C2HAgN4O2 (P21/c): theory against experiment

### Volume
| source | value | notes |
|---|---|---|
| experiment | 11.75 Å³/atom | 296 K, diffraction |
| r2SCAN+rVV10 | 10.87 Å³/atom | calculated |